## Al6 In1 P7 (R3m, rhombohedral)
TASK results
mean electron mass: 0.33 electron masses

## Cs3LiPd2H4 (Amm2)
vdW-DF3-opt1 results
volume: 22.8 Å³ per atom

## 1T-PdTe₂
GW (G₀W₀@PBE) results
calculated band gap: 0.00 eV
experimental value: band gap = 0 eV (a metal, no gap)

## CoRu2Ag (P4/mmm), on the lattice of CoRu2Cu
PBEsol results
remark: doubtful
net moment: 0.15 μB per atom

## K4 O5 W1 (I4, tetragonal)
r2SCAN-L results
calculated smallest direct gap: 3.417 eV

## Ag1 Au1 Cs2 S2 (P6̄m2, hexagonal)
LDA+SOC results
bulk modulus: 46 GPa

## Ge1 S4 Sb2 (I4̄m2, tetragonal)
optB88-vdW results
energy of formation: -0.26 eV per atom

## Fe4 Pd1 Pt1 (F4̄3m, cubic), uniaxially strained by +2% along [001]
EAM (force field) results
energy relative to the unstrained cell: 3.012 meV/atom
uniaxial stress, positive in tension: 3.927 GPa

## Cs2Ba2AsSb (P4mm)
r2SCAN results
lowest optical phonon at the zone centre (negative if imaginary): 19.22 cm⁻¹

## C₄H₁₀N₂O₄ (P2₁2₁2₁, orthorhombic), biaxially strained by -0.5% in the (001) plane
HSE06+D3 results
calculated band gap: 6.62 eV
experimental value: unstrained C4H10N2O4 (P212121): optical gap = 5.1 eV (single crystal, UV-vis absorbance and diffuse reflectance edge)

## Mg2 Pb1 Se2 Te1 (Immm, orthorhombic), uniaxially strained by +1.5% along [001]
HSE06 results
lattice constant a: 4.043 Å
lattice constant b: 6.104 Å
lattice constant c: 12.60 Å
density: 5.783 g/cm³
mean distance to the nearest neighbour: 2.789 Å
shortest distance from Mg to its first shell of neighbours: 2.664 Å

## AuPd2CoSn2 (P3m1)
r2SCAN results
density: 11.91 g/cm³
mean distance to the nearest neighbour: 2.663 Å
lattice constant a: 4.483 Å
lattice constant c: 5.658 Å
mean distance from the Co site to its 11 nearest neighbours: 2.825 Å